Q: What does DFT-PBEsol give for Nb₃WO₈ (C2/m)?
A: The formation enthalpy is -2.4 eV per atom.

Task: estimate the DFT (LDA) result for Ge3SiO8 (C2) (+1.6% biaxial strain in the (010) plane).
Answer: hole effective mass (harmonic mean over directions) 2.918 m_e

Q: What does DFT-HSE06 give for PbZnTe₂ (P6̄m2)?
A: The calculated min. direct gap is 1.111 eV.

Task: estimate the MS2 result for rock-salt vanadium(IV) carbide (Fm3̄m) (remark: doubtful: it includes the strain energy of another functional's geometry).
Answer: formation enthalpy -0.4 eV per atom
As measured, it has a formation enthalpy of -24.1 kcal/mol (cubic face-centered).

Task: estimate the PBE+D3(BJ) result for InGaPSb (P3m1) (ε_biax = +1.2% in the (0001) plane).
Answer: calculated band gap 0.0 eV

Task: estimate the SevenNet-l3i5 (machine-learned potential) result for MgZnGe₂O₆ (R3) (remark: without LO-TO splitting).
Answer: highest-frequency Γ mode without LO–TO splitting 659 1/cm

Task: estimate the DFT-PBEsol result for BaZn₂Sn₂ (P4/nmm) (ε_biax = -1% in the (001) plane).
Answer: average volume per atom 25 A^3/atom
Measurements on unstrained BaZn2Sn2 (P4/nmm) find a volume of 24.92 Å³/atom (diffraction).

Task: estimate the DFT-PBE result for BaCdSbF (P4/nmm).
Answer: effective mass of electrons 0.18 m_e

Task: estimate the DFT-PBEsol result for HgZn3S4 (P3m1) (-1.5% biaxial strain in the (0001) plane).
Answer: hole effective mass (harmonic mean over directions) 0.365 m_e

Task: estimate the DFT-PBE result for rubidium tin tribromide (Pm3̄m) (ε_biax = +1% in the (111) plane).
Answer: cell parameter a 5.893 angstrom, density 3.603 g/cm3, average nearest-neighbor distance ⟨dNN⟩ 3.184 angstrom, minimum first-shell distance around Rb 4.134 angstrom, maximum first-shell bond length around rubidium 4.199 angstrom and relative change in the (111) interplanar spacing -1.331 %

Task: estimate the HSE06@PBE result for HfZrGe₄Si₂O₁₆ (C2/m) ((001) plane strained biaxially by -2.25%, remaining dimensions unchanged).
Answer: calculated band gap 3.9 eV

Task: estimate the SevenNet-l3i5 (machine-learned potential) result for K₂OsCl₅Br (I4mm).
Answer: average volume per atom 29 A^3/atom

Task: estimate the DFT-PBEsol result for antiperovskite Sc₃BIn (Pm3̄m) (remark: doubtful: differences from other cells or methods may come from unequal k-meshes, smearings or other settings).
Answer: longitudinal sound speed in the polycrystalline material 6.076 km s⁻¹, isotropic aggregate VS 3.653 km s⁻¹ and Debye temperature derived from elastic moduli 444.1 K

Q: What does DFT-PBEsol give for CoRu (P2₁/m) (fixed CoFe cell) (remark: doubtful: a control may not isolate what it is meant to, or may not be quite as described)?
A: The N(E) within ~0.2 eV of EF is 1.038 states/eV per atom.

Q: What does DFT-PBEsol give for AgLi₂F₃ (I4/mmm)?
A: The calculated band gap is 0.9 eV.

Q: What does MS2 give for PbGeTi₂O₆ (I4mm) (remark: doubtful)?
A: The effective mass of electrons is 1.31 m_e.

Task: estimate the MACE-MPA-0 (machine-learned potential) result for MnNiZn₂ (P4/mmm).
Answer: formation enthalpy -0.1 eV per atom

Task: estimate the rev-vdW-DF2 result for Sn₂Si₄C₃Ge₃ (P3m1).
Answer: N(E) within ~0.4 eV of EF 0.194 states/eV per atom

Q: What does DFT-PBEsol give for a two-dimensional structure of ZrSnSe₄ (fixed ZrSnS₄ cell)?
A: The average nearest-neighbor distance ⟨dNN⟩ is 2.667 angstrom, the out-of-plane distance between the outermost atoms is 3.310 angstrom and the ⟨d⟩ from the Se site to its 3 NNs is 2.680 angstrom.

Q: What does DFT-PBEsol give for corrosive sublimate (I4̄2d)?
A: The calculated band gap is 2.1 eV.
In experiments on HgCl2 (Pnma), the optical gap is 4.45 eV (300 K, optical absorption edge).

Task: estimate the DFT-PBEsol result for Ag2TaNbO6 (R3) (+3% biaxial strain in the (0001) plane).
Answer: average volume per atom 12 A^3/atom

Q: What does DFT-r2SCAN give for NaAg₂ (Fd3̄m) (at a pressure of 2.5 GPa)?
A: The N(E) within ~0.2 eV of EF is 0.261 states/eV per atom.

Task: estimate the LAK result for LaFeO2S (P4/mmm).
Answer: calculated band gap 0.0 eV

Task: estimate the SCAN result for hcp cobalt metal (P6₃/mmc).
Answer: N(E) within ~0.2 eV of EF 0.787 states/eV per atom, ⟨vF⟩ 3.660 10⁵ m/s, spin polarization near EF -68.58 % and maximum local spin moment 1.802 μ_B
In experiments on it, the ordered moment is 1.71 μB (powder, for Co).

Task: estimate the DFT (LDA) result for In3GaS4 (Pm) (on the lattice of In3GaSe4).
Answer: calculated min. direct gap 0.356 eV

Q: What does PBE+D4 give for a two-dimensional structure of bismuth sulphide?
A: The electron affinity is 4.6 eV.

Q: What does DFT-PBE give for a sheet of TiSSe (+1.2% biaxial strain in its plane) (remark: doubtful)?
A: The work function φ is 5.4 eV.

Q: What does DFT-PBE give for NaKO (F4̄3m)?
A: The effective mass of electrons is 0.36 m_e.

Task: estimate the DFT-PBE result for Ga3AlO6 (Cm) (-3.6% uniaxial strain along [010]) (remark: doubtful).
Answer: hole effective mass (harmonic mean over directions) 3.735 m_e

Task: estimate the DFT-PBE result for CoFe (Cmme).
Answer: average volume per atom 11 A^3/atom
Experiment gives CoFe (Pm-3m) a volume of 11.66 Å³/atom (diffraction).

Task: estimate the vdW-DF-C09 result for Hf₃TiAl₂C₂ (P3m1) ((101̄0) plane strained biaxially by +1.5%, remaining dimensions unchanged).
Answer: N(E) within ~0.2 eV of EF 0.321 states/eV per atom

Task: estimate the MACE-MPA-0 (machine-learned potential) result for Mg₂InAlO₅ (P6₃/mmc).
Answer: formation enthalpy -2.6 eV per atom